With r2SCAN+D3(BJ), we obtain for a two-dimensional crystal of zirconium titanium tin sulfide ZrTi2Sn2S10 (No. 12) (number of layers: 1) an electron effective mass of 0.61 m_e.
Calculations on Ge4Te3Se (No. 166) with rVV10 yield a bulk modulus of 27 GPa.
With HSE, we obtain for LiB6C (No. 38) a calculated widest gap near the Fermi level of 2.083 eV and a calculated gap between filled and empty levels of 2.083 eV.
With LDA, we obtain for Al3B2As5 (No. 160) a calculated band gap of 0.47 eV.
With GGA-PBEsol, we obtain for a neutral Ga vacancy (site 1 of 2) in Zn3Ga2Se6 (R3) (44-atom cell) (remark: doubtful: the moment doesn't fit the electron count, so bands are partly filled on this k-mesh) a net spin moment of the cell of 2.204 μB and a largest spin moment on one atom of 0.277 μB.
With PET-OMAD-S (machine-learned potential), we obtain for Mg5Sc4 intermetallic (No. 139) a formation energy of -0.02 eV/atom.
Calculations on the (001) surface of LaZn2In intermetallic (No. 51) (23.0 Å thick film) with optB86b-vdW yield a density of states within about 0.2 eV of the Fermi level of 0.478 states/eV per atom.
Calculations on a neutral vacancy on the tellurium sublattice (next to 3 In) in a sheet of InSbSeTe2 (35-atom cell, μ_i = μ_i(pure element)) with PET-OMat-S (machine-learned potential) yield a formation energy of 0.63 eV.
Calculations on a neutral vacancy on the mercury sublattice in a sheet of mercuric selenide (cell size N_atoms = 32) with r²SCAN yield an electron affinity of 4.01 eV.
With r²SCAN, we obtain for cadmium substituting for indium in Hf3Fe2In3 intermetallic (No. 157) (1 of 9 replaced) a density of states within about 0.4 eV of the Fermi level of 0.714 states/eV per atom.
With r2SCAN+D3(BJ), we obtain for a two-dimensional crystal of TaPtS2Se2 (No. 8) (4-layer slab) a density of states within about 0.2 eV of the Fermi level of 0.576 states/eV per atom.
With LDA, we obtain for the (110) surface of VMn2Co intermetallic (No. 225) (4.0 Å thick film) (remark: doubtful) a density of states within about 0.2 eV of the Fermi level of 1.280 states/eV per atom, a spin polarisation near the Fermi level of -44.34 % and a largest spin moment on one atom of 2.821 μB.
With SOGGA, we obtain for the (100) surface of SrRh2Ga2 intermetallic (No. 139) (4.3 Å thick film) (remark: doubtful) a density of states within about 0.2 eV of the Fermi level of 0.521 states/eV per atom.
Calculations on the (11-20) surface of Ag3Cu (R-3m) (7.0 Å film) with GGA-PBEsol yield a calculated band gap of 0.00 eV.
Calculations on Ti3WRu4 (R-3m) with optPBE-vdW yield a density of states within about 0.4 eV of the Fermi level of 1.127 states/eV per atom.
With GGA-PBEsol, we obtain for the (110) surface of Sc4Ru3Si (P4/mmm) (9.1 Å film) a surface energy of 1.97 J/m2.
Calculations on a two-dimensional crystal of Nb3SBr7 (No. 156) (number of layers: 1) with HSE06+D3(BJ) yield a calculated band gap of 1.68 eV.
Calculations on Sc8Te3Se5 (No. 44) with r²SCAN yield a density of states within about 0.4 eV of the Fermi level of 0.584 states/eV per atom and an energy of mixing from ScTe and ScSe in the P63/mmc structure of 46.85 meV/atom.
Calculations on a neutral interstitial hydrogen atom in magnesium zinc oxide MgZn6O7 (No. 160) (42-atom cell, μ_i = μ_i(pure element)) with BLYP (remark: doubtful: it includes the strain energy of another functional's geometry) yield a formation energy of 2.01 eV.
With HSE, we obtain for the (001) surface of V2Rh3 (Immm) (20.6 Å film) a work function of 3.89 eV.
Calculations on a neutral interstitial hydrogen atom in strontium niobium oxide SrNbO3 (No. 140) (30-atom cell, μ_i = μ_i(pure element)) with r2SCAN+rVV10 yield a formation energy of 1.05 eV.
With GGA-PBEsol, we obtain for the strontium ruthenium silicide SrRuSi3 (No. 107) (remark: without LO-TO splitting) a highest zone-center phonon of 368 cm-1.
With r²SCAN, we obtain for the niobium nickel silicide Nb2NiSi2 (No. 12) an elastic Debye temperature of 599.5 K.
Calculations on the (010) surface of Sr2CaIr intermetallic (No. 62) (4.8 Å thick film) with optB88-vdW yield a work function of 2.54 eV.
With LDA, we obtain for the zirconium titanium nitride Zr2TiN2 (No. 12) a density of states within about 0.4 eV of the Fermi level of 0.463 states/eV per atom.
Calculations on the (010) surface of francium lithium arsenide FrLi2As (No. 59) (14.1 Å thick film) with HSE yield an ionization potential of 2.95 eV.
With SOGGA, we obtain for BeZnGe2As4 (No. 82) an electron effective mass of 0.20 m_e.
Calculations on β-gallium(II) selenide (No. 194) with rev-vdW-DF2 yield a calculated widest gap near the Fermi level of 0.692 eV and a calculated gap between filled and empty levels of 0.692 eV. In experiments on it, the band gap is 2.01 eV (295 K, photoluminescence peak).
With r²SCAN, we obtain for AcScTeO6 (No. 149) a hole mass (harmonic mean over directions) of 1.651 m_e.
Calculations on bismuth substituting for niobium in cubic double perovskite strontium aluminum niobate (1 of 4 replaced) with r2SCAN+rVV10 yield a substitution energy of 8.18 eV.
With r2SCANh, we obtain for silver substituting for magnesium (site 1 of 2) in beta-magnesium molybdate (1 of 4 replaced) a calculated widest gap near the Fermi level of 2.525 eV, a calculated gap between filled and empty levels of 1.364 eV, a net spin moment of the cell of 1 μB and a largest spin moment on one atom of 0.534 μB. As measured, MgMoO4 (C2/m) has an optical gap of 4.97 eV (the energy at which the edge's Urbach tails converge, from 100 to 500 K, by optical absorption, on a single crystal).
Calculations on a two-dimensional crystal of TiP2O6F2 (No. 164) (2-layer slab) with r²SCAN yield an electron effective mass of 1.04 m_e.